{"compound": "Pb₂MgS₂Se", "space_group": "P3̄m1", "system": "+1% biaxial strain in the (0001) plane", "method": "r²SCAN+rVV10", "elastic strain energy [meV/atom]": 1.328, "average in-plane stress (tensile positive) [GPa]": 0.921}
{"compound": "B1 GaN", "observed": "GaN (P63mc): volume 11.52 Å³/atom (diffraction)", "method": "GFN1-xTB (tight binding)", "mean atomic volume [Å3/atom]": 11.0}
{"compound": "TaMnB2", "space_group": "Amm2", "system": "+0.75% biaxial strain in the (010) plane", "method": "GGA-PBEsol", "net magnetization [Bohr magnetons per atom]": 0.44}
{"compound": "Sr₂CdAlBi₄", "space_group": "I4̄m2", "method": "GGA-PBE", "cell length a [Å]": 4.799, "cell length c [Å]": 21.85, "crystal density [g/cm^3]": 7.592, "average distance from each atom to its closest neighbor [Å]": 3.241, "shortest Bi–neighbor distance in the first coordination shell [Å]": 3.038, "largest Bi–ligand distance in the first coordination shell [Å]": 3.518}